- AlCu2Rh in I4/mmm: DFT-PBEsol c13 151.2 GPa, c33 224.3 GPa, c44 72.23 GPa, free-carrier plasma energy averaged over all directions 6.186 eV, intraband plasma energy for polarisation parallel to the basal plane 6.077 eV, ωp ∥ c 6.398 eV
- Cd5ZnMgTe7 in Cm, 1 GPa: hybrid DFT (HSE06) theoretical minimum direct band gap 1.851 eV
- ZnCuAgSr in R3m: PET-OMAD-S (machine-learned potential) lowest zone-centre optic mode frequency (negative when imaginary) 73.04 cm-1
- B19 PtV, uniaxial [001] strain of +4.5%: PET-OMAD-S (machine-learned potential) V/N 14.1 Å3/atom; vs observed: unstrained PtV (P4/mmm): volume = 14.08 Å³/atom (diffraction)